| Formula | Symmetry | Method | Energy of Ce³⁺'s lowest 4f-5d absorption [eV] | Energy of Ce³⁺'s 5d-4f emission [eV] |
|---|---|---|---|---|
| Lu4B2O9 | No. 14 | PBEsol ΔSCF, scaled to measurement | 3.06 | 2.88 |